* Ti2HfCN2 in P3m1, P substituting for N (next to 3 Hf and 3 Ti), 25% P: WC average DOS within approximately ±0.4 eV of the Fermi level 0.328 states/eV per atom
* ordered Si2.5Ge1.5C in I-4m2, (100) face, 5.4 Å thick film: MACE-MPA-0 (machine-learned potential) surface energy per unit area 0.97 J/m²
* thortveitite-type In2O7Si2: rVV10 calculated lowest direct band-gap energy E_dir 2.845 eV
* Pb5S3Te2 in R-3m: PBEsol cell length a 4.321 Å, lattice parameter c 52.85 Å, D_calc 8.088 g cm⁻³, average distance from each atom to its closest neighbor 3.032 Å, shortest interatomic contact 2.962 Å
* AlCNbW in P63mc, neutral vacancy on the W sublattice (V_W), supercell of 32 atoms: PBE average DOS within approximately ±0.4 eV of the Fermi level 0.373 states/eV per atom
* ordered Ga0.25Al0.75P0.25As0.75 in Amm2: PET-MAD-S 1.6 (machine-learned potential) mean atomic volume 22.3 Å³/atom
* W2Ni3Si in P63/mmc, Nb substituting for W, 8.33% Nb: PBE cell length a 4.760 Å, lattice parameter c 7.560 Å, average of the 16 shortest interatomic distances from the doping site 2.808 Å, ΔV_atom/V_atom 0.558 %
* ordered Hf0.25Zr0.75N in Imm2, (100) face, 4.7 Å thick film: r2SCAN average distance from each atom to its closest neighbor 2.112 Å, slab thickness between the outermost nuclei 3.025 Å, shortest interatomic contact 2.045 Å
* ordered MoSSe0.5Te0.5 in P3m1, neutral vacancy on the Te sublattice (V_Te), supercell of 24 atoms: r²SCAN+D3(BJ) (remark: doubtful) net magnetic moment of the simulation cell (spin only) 0.125 Bohr magnetons, maximum site-projected spin moment 0.047 Bohr magnetons
* AlGa4N8Sc2Y in I-4m2: PBEsol CBM effective mass 0.25 m_0
* HfO4V in P-421m, (100) face, 7.0 Å thick film: WC (remark: doubtful: it includes the strain energy of another functional's geometry) surface energy per unit area 1.06 J/m²
* 2H-CSi in P63mc, substitutional B impurity at the C site (B_C), 1 out of 24: r2SCAN calculated maximum gap around the Fermi energy 2.403 eV, calculated highest occupied to lowest unoccupied eigenvalue gap 0.000 eV [measured: undoped CSi (2H, P63mc): band gap = 3.3 eV (indirect)]
* BFeNi in Ima2, neutral B on the Ni site (B_Ni), 24-atom supercell, referenced to the pure elements: r2SCAN (remark: doubtful: it includes the strain energy of another functional's geometry) E_f 1.73 eV
* Sn3Ge3Si4 in Cm, neutral Sn-on-Ge antisite (next to 1 Si and 3 Sn), 30-atom cell, from the pure elements: PBEsol (remark: doubtful) E_f 0.41 eV
* O2Ti(B) in C2/m: Buckingham (force field) mean atomic volume 11.9 Å³/atom [measured: TiO2 (P42/mnm): volume = 10.39 Å³/atom (diffraction)]
* NbSe2 in P63/mmc, sheet, 1 layer: PBE+D3(BJ) cleavage energy 0.56 J/m²
* rocksalt FK, (110) face, 9.4 Å thick film: PBE+D3(BJ) (remark: doubtful: it includes the strain energy of another functional's geometry) surface energy per unit area 0.57 J/m²
* BaPbTiSnO6 in F-43m: MS2 (remark: doubtful: the cell and its end members may not have kept one structure) ΔH_mix relative to Ba2TiSnO6 (Fm-3m) and Pb2TiSnO6 (Fm-3m) 0.956 meV/atom
* ordered HgS0.5Se0.5 in P3m1: PBE (remark: doubtful: it includes the strain energy of another functional's geometry) enthalpy of formation -0.16 eV/atom
* AlN, (10-10) face, 13.5 Å thick film: revTPSS IP 5.62 eV [measured: AlN (P63mc): ionisation energy = 9.5 eV (air-exposed epitaxial film, unchanged after sputter and anneal, synchrotron ARUPS)]
* HSnV in P-6m2: PBEsol enthalpy of formation -0.07 eV/atom
* CTa, (001) surface slab, around 9 Å in thickness: PBEsol vacuum work function 3.61 eV
* ordered Sn0.3125Ge0.6875 in Pmm2, neutral vacancy on the Ge sublattice (V_Ge) (site 4 of 7), supercell of 32 atoms: r2SCAN average DOS within approximately ±0.4 eV of the Fermi level 0.180 states/eV per atom
* CsI in Fm-3m, substitutional Se impurity at the I site (Se_I), 1 out of 16: PBEsol net magnetic moment of the simulation cell (spin only) 1 Bohr magnetons, maximum site-projected spin moment 0.344 Bohr magnetons
* ordered ZnGe0.5Si0.5N2 in Pc: HSE06 calculated electronic band gap 3.86 eV
* HfSe5TeZr2 in Cm: PBE+D3(BJ) cell length a 13.96 Å, b 3.739 Å, lattice parameter c 8.970 Å, D_calc 6.512 g cm⁻³, average distance from each atom to its closest neighbor 2.687 Å, conventional unit cell angle β 105.8 deg
* ordered Hf0.5Zr0.5SnS4 in Pm, atomically thin sheet, 2-layer stack: r²SCAN+D3(BJ) IP 6.95 eV
* Ta3Nb2Si2C3 in Imm2: PBEsol calculated electronic band gap 0.00 eV
* AlBi2O6Ru in R-3: r2SCAN magnetic moment 0.10 μB per atom
* orthorhombic PtSi in Pnma, (001) face, 9.0 Å thick film: r2SCAN (remark: doubtful: it includes the strain energy of another functional's geometry) surface energy per unit area 1.61 J/m²
* Al5Ni in P2/m, (001) face, 19.4 Å thick film: PBEsol (remark: doubtful: the cells may differ in a second way, such as a distortion that only some of them made, so their differences needn't come from the stated change) vacuum work function 4.14 eV
* NiCu in P4/nmm, (001) surface, 7.0 Å film: PBEsol magnetic moment 0.21 μB per atom